Simulation summary

When β-Li2BeSiO4 is calculated with r²SCAN, the density is 2.72 g/cm³, the energy above competing phases is -36 meV/atom and the cohesive energy is 5.70 eV/atom. When Li2BeSiO4 (Pc) is measured, the density is 2.688 g/cm³ (liberite).
We ran GGA-PBEsol on WBeB in I41md and found that its volume is 9 Å³ per atom.
We ran r2SCAN+rVV10 on NaTlCO3 in C2/m and found that its lowest optical vibration is -20 cm⁻¹ and its highest vibration at Γ, with the longitudinal shift is 1475 cm⁻¹.
When Ti2Cu2SiP in P4mm is calculated with r²SCAN, the logarithmic mean energy of the phonons that couple in r2SCAN is 24.4 meV and the product of λ and the phonons' mean square energy in r2SCAN is 208 meV².
When Ag3In3Te4I4 in P-4 is calculated with r2SCAN+rVV10, the density-of-states mass of the electrons is 0.18 mₑ, the electron mass in the lightest direction is 0.18 mₑ, the electron mass in the heaviest direction is 0.22 mₑ, the electrons' distance to the next band at their edge is 0.80 eV, the density-of-states mass of the holes is 1.90 mₑ and the hole mass in the lightest direction is 0.61 mₑ.
When KBaCu2P2 in P-3m1 is calculated with r2SCAN+rVV10, from the optical spectrum, the plasma energy of the free electrons is 3.49 eV.
We ran a learned potential, harmonic, on a structure that the potential relaxed and DFT didn't on the cesium telluride CsTe4 in P2_1/c and found that its lowest optical phonon at Γ (negative if imaginary) by a learned potential is -7 cm⁻¹, its highest phonon at Γ without the LO shift by a learned potential is 183 cm⁻¹, its lowest phonon among the waves that double the cell (negative if imaginary) by a learned potential is -8 cm⁻¹, its most imaginary phonon (negative, or 0 if there is none) by a learned potential is -8 cm⁻¹ and its top of the phonon spectrum by a learned potential is 184 cm⁻¹.
We ran r²SCAN on RbSr(CO3)F in P-6m2 and found that its electronic permittivity is 2.31, its lowest optical vibration at Γ is 90 cm⁻¹, its highest vibration at Γ, with the longitudinal shift is 1522 cm⁻¹ and its mean frequency of the polar vibrations is 129 cm⁻¹.
We ran r2SCAN+rVV10 on Tl4SrS3 in I4/mcm and found that its density is 7.84 g/cm³ and its cohesive energy is 3.44 eV/atom.
When LiB2C2 in P-3m1 is calculated with r²SCAN, the density is 2.06 g/cm³, the energy above competing phases is 261 meV/atom, the cohesive energy is 5.88 eV/atom and the states at Fermi level is 0.24 per eV per atom.
When Cs2GeOSe2 in C2/m is calculated with r2SCAN+rVV10, the magnetic moment is 0.0 μB per atom.
When the scandium molybdenum boride ScMo3B4 in Pmm2 is calculated with r²SCAN, the volume is 11 Å³ per atom.
When Dy2O2Te in I4/mmm is calculated with r²SCAN, the volume is 19 Å³ per atom. As measured, Dy2O2Te (I4/mmm) has a volume of 19.09 Å³/atom (diffraction).
When the potassium copper oxide KCuO in Pnma is calculated with a calculation of effective masses (r2SCAN on HSE06's structure, without spin-orbit coupling), the hole mass in the lightest direction is 0.33 mₑ, the holes' distance to the next band at their edge is 0.00 eV, the electrons' least distance to the next band, among the states near their edge is 0.07 eV and the holes' least distance to the next band, among the states near their edge is 0.00 eV.
We ran TASK on the gallium fluoride GaF2 in Cmc2_1 and found that its theoretical excess of the least direct gap over the band gap in TASK is 0.29 eV.
When intermetallic LaYBi2 in R-3m is calculated with r2SCAN+rVV10, the theoretical band gap is 0.0 eV.
We ran PBEsol, for the best-conducting or the mean polarisation on TiNbB2Cl2 in P3m1 (wavelength: 633, thickness: 10) and found that its energy of the lowest plasmon for the best-conducting or the mean polarisation is 9.40 eV.
When the zirconium nitride Zr3N2 in Fddd is calculated with r²SCAN, the magnetic moment is 0.0 μB per atom.
When Ca3SbAs in R-3 is calculated with r²SCAN, the theoretical Kane energy of the transition across the least direct gap is 2.65 eV and the theoretical height of the onset of absorption above the band gap is 0.16 eV.
We ran PBEsol, Reuss's bound at 300 K on YSiB in P-6m2 and found that its Reuss bulk modulus at 300 K by PBEsol is 130 GPa.
We ran PBEsol, harmonic on the cesium bismuth bromide Cs3BiBr6 in P4_2/m and found that its lowest optical phonon at Γ (negative if imaginary) by PBEsol is 13 cm⁻¹, its highest phonon at Γ without the LO shift by PBEsol is 154 cm⁻¹, its lowest phonon among the waves that double the cell (negative if imaginary) by PBEsol is 11 cm⁻¹, its most imaginary phonon (negative, or 0 if there is none) by PBEsol is 0 cm⁻¹, its top of the phonon spectrum by PBEsol is 163 cm⁻¹ and its mean phonon frequency by PBEsol is 68 cm⁻¹.
When the potassium niobium vanadium oxide K2NbVO6 in C2/m is calculated with GGA-PBEsol, the magnetic moment is 0.0 μB per atom.
When the vanadium phosphide V3P in Pm-3n is calculated with PBEsol, quasi-harmonic to first order, the mean linear thermal expansion at 300 K by PBEsol is 7.4 10⁻⁶/K, the mean linear thermal expansion from 300 to 1000 K by PBEsol is 8.3 10⁻⁶/K, the mean Grüneisen parameter at 300 K by PBEsol is 1.64 and the thermal pressure coefficient at 300 K by PBEsol is 5.03 MPa/K.
We ran r²SCAN on intermetallic Li2Zn3Al in P6_3/mmc and found that its formation energy is -0.2 eV per atom.
When the potassium silver phosphide K2AgP in Cmcm is calculated with r2SCAN+rVV10, the density is 3.29 g/cm³, the energy above competing phases is -45 meV/atom and the cohesive energy is 2.58 eV/atom.
We ran GGA-PBE on the zinc palladium chloride ZnPdCl5 in I-4 and found that its volume is 23 Å³ per atom.
When LaCo2SiB in I4mm is calculated with r²SCAN, the density is 6.61 g/cm³, the cohesive energy is 5.34 eV/atom and the states at Fermi level is 0.482 per eV per atom.
When cubic CdSe in F-43m is calculated with r2SCAN+rVV10, the lowest optical vibration at Γ is 167 cm⁻¹ and the highest vibration at Γ, without the longitudinal shift is 167 cm⁻¹. In the lab, it shows a zone-centre TO phonon of 169 cm⁻¹ (zincblende, 300 K).
We ran r2SCAN, of the electrons alone, at long wavelengths on NaBrCl2 in R-3m and found that its refractive index is 1.753 and its birefringence is 0.738.
When DyWN2 in P63/mmc is calculated with r²SCAN (remark: 4f moments left out), the magnetic moment is 0.0 μB per atom.
When KLiTa2O6 in P4mm is calculated with at 0 K, r2SCAN, the largest clamped Pockels coefficient r is 23.36 pm/V, the largest clamped n³r is 212.8 pm/V and the largest clamped n³r over the permittivity along the field is 10.26 pm/V.
We ran r2SCAN+rVV10 on BrF3 in P2_12_12_1 and found that its volume is 15 Å³ per atom. Experiment gives BrF3 (Cmc21) a volume of 16.07 Å³/atom (diffraction).